compound, symmetry, functional, volume per atom [Å^3/atom], experimental value
B2BiFeO6, R-3, r²SCAN+U, 10.8, -
Sc17VB36, R-3m, DFT-r2SCAN, 9.9, -
CaCoSi4O10, P4/ncc, r²SCAN+U, 12.9, -
Al4CoLa, Pmma, DFT-r2SCAN, 18.0, volume = 18.40 Å³/atom (diffraction)
Au4Ga3Sb3, P3m1, DFT-r2SCAN, 22.1, -
BeCu2GeSe4, I-42m, HSE06+D3, 19.5, -
F8NiY2, C2/m, r²SCAN+U, 13.0, -
Rb2Te2Zn, Ibam, DFT-r2SCAN, 39.1, -